## MgZnTe2(11-20) surface (space group P3m1, No. 156), 13.4 Å film
PW91 results
EA: 3.7 eV

## TaNbO5 (space group P2/m, No. 10), Hf_Ta defect, 1 in 4
BLYP results
remark: doubtful: it includes the strain energy of another functional's geometry
substitutional energy: 0.2 eV

## dhcp Al(0001) surface, 6.9 Å film
DFT (r2SCAN) results
average nearest-neighbor distance: 2.822 Å
slab thickness between the outermost nuclei: 4.611 Å
minimum atomic pair distance r_min: 2.822 Å

## Ti2SO(010) surface (space group Imm2, No. 44), 9.2 Å film
DFT (PBEsol) results
work function: 3.7 eV

## RbThCuS3 (space group Cmcm, No. 63), neutral V_Cu defect, 36-atom cell
r2SCAN+D3(BJ) results
theoretical widest gap in the density of states around E_F: 2.469 eV
theoretical E_LUMO − E_HOMO: 0.000 eV

## Ge2Sc2Se5 (space group P-3m1), sheet, 1 layer
PET-MAD-S 1.6 (machine-learned potential) results
remark: doubtful: it includes the strain energy of another functional's geometry
ΔE_f: -1.1 eV atom⁻¹

## CoSi2, (111) film, about 12 Å thick, with Cu for the outermost Si
DFT (PBE) results
D(E) averaged from about 0.2 eV below to about 0.2 eV above E_F: 0.464 states/eV per atom

## Al3NP2 (space group P3m1, No. 156), neutral Li_i defect, 24-atom cell, from the pure elements
MS2 results
remark: doubtful: it includes the strain energy of another functional's geometry
E_f: 0.1 eV

## Pa3Sb4 (space group I-43d), Zr substituting for Pa, 16.7% Zr
LAK results
remark: doubtful: the result may have an error that comes from the set-up or the analysis
D(E) averaged from about 0.4 eV below to about 0.4 eV above E_F: 1.814 states/eV per atom

## W3Mo2Si10(001) surface (space group Fmmm, No. 69), 11.3 Å film
r2SCAN+rVV10 results
remark: doubtful
D(E) averaged from about 0.2 eV below to about 0.2 eV above E_F: 0.364 states/eV per atom

## TaCu(10-10) surface (space group R-3m, No. 166), 5.7 Å film
DFT (PBE) results
surface energy: 1.8 J/m²

## Ta2AgCu3 (space group P3m1, No. 156), W_Ta defect (next to 3 Ag, 3 Cu and 6 Ta), 12.5% W
DFT (r2SCAN) results
D(E) averaged from about 0.4 eV below to about 0.4 eV above E_F: 0.540 states/eV per atom

## In4NAs3 (space group R3m, No. 160)
DFT (PBEsol) results
theoretical electronic band gap: 0.0 eV

## CoCuAl3 (space group P3m1, No. 156), Pt_Cu defect, 1 in 6
PET-OMat-S (machine-learned potential) results
substitutional energy: -1.6 eV

## MoCoNiCu(100) surface (space group I-4m2, No. 119), 3.6 Å film
DFT (PBE) results
average nearest-neighbor distance: 2.369 Å
slab thickness between the outermost nuclei: 3.084 Å
minimum atomic pair distance r_min: 2.313 Å

## Ti2SiGe (space group Pmmm), Sb substituting for Ge, 25% Sb
DFT-LDA results
D(E) averaged from about 0.4 eV below to about 0.4 eV above E_F: 0.670 states/eV per atom

## WC (space group Cmcm), (001) surface, 7.4 Å film
DFT (PBE) results
theoretical electronic band gap: 0.0 eV
observed: bulk WC (P-6m2): band gap 0 eV (a metal, no gap)

## HfZrO4 (space group P21/m), (010) surface, 5.4 Å film
DFT (PBEsol) results
E_vac − E_VBM: 5.6 eV

## LiCaN(010) surface (space group Pnma, No. 62), 5.4 Å film
DFT (r2SCAN) results
average nearest-neighbor distance: 2.088 Å
slab thickness between the outermost nuclei: 3.689 Å
minimum atomic pair distance r_min: 1.902 Å

## Cd5SSe2Te2(11-20) surface (space group R3m, No. 160), 8.9 Å film
PW91 results
theoretical smallest direct gap: 1.454 eV

## 4H-Ag (space group P63/mmc), (0001) surface, 4.7 Å film
PBE+rVV10L results
theoretical electronic band gap: 0.0 eV
observed: bulk Ag (Fm-3m): band gap 0 eV (a metal, no gap)

## ZrTiSi4(110) surface (space group F222, No. 22), 6.4 Å film
WC results
D(E) averaged from about 0.2 eV below to about 0.2 eV above E_F: 0.537 states/eV per atom

## WMoO6 (space group P4mm), neutral W vacancy, 32-atom cell
DFT (PBE) results
remark: doubtful
total magnetic moment per cell: 3.984 μB
maximum site-projected spin moment: 1.745 μB

## BaSr2Co3O6 (space group C2, No. 5)
PET-OMat-S (machine-learned potential) results
atomic volume: 16 Å³/atom

## Gd2O3 (space group R-3c), (0001) surface, 10.1 Å film
DFT (PBEsol) results
EA: 1.2 eV
observed: Gd2O3 (Ia-3): electron affinity 2.5 eV

## MoReS4 (space group Pmmn, No. 59), ultrathin sheet, 1 layer
PBE+D3(BJ) results
work function: 4.5 eV

## IrCo2Pt (space group I-4m2, No. 119)
SevenNet-l3i5 (machine-learned potential) results
atomic volume: 13 Å³/atom

## InGa5P3SbAs2 (space group Pm, No. 6)
MS2 results
remark: doubtful: it includes the strain energy of another functional's geometry
enthalpy of mixing ΔH_mix from the Pm end members InGa5P3As3 and InGa5P3Sb3: 7.297 meV/atom

## HfZrTi2S8 (space group P3m1), neutral H interstitial, 36-atom cell
hybrid DFT (HSE06) results
remark: doubtful
total magnetic moment per cell: 0.500 μB
maximum site-projected spin moment: 0.211 μB

## SnSi7C8 (space group R3m, No. 160), N_C defect (site 7 of 8), 12.5% N
DFT (PBEsol) results
remark: doubtful
total magnetic moment per cell: 0.341 μB
maximum site-projected spin moment: 0.074 μB

## zincblende InAs, neutral In_i defect, 32-atom cell, As-rich
SevenNet-l3i5 (machine-learned potential) results
E_f: 2.5 eV

## zincblende CdSe (space group F-43m, No. 216)
SevenNet-l3i5 (machine-learned potential) results
ΔE_f: -0.6 eV atom⁻¹
observed: CdSe (P63mc): formation enthalpy -140 kJ/mol (298 K, thermochemical tables)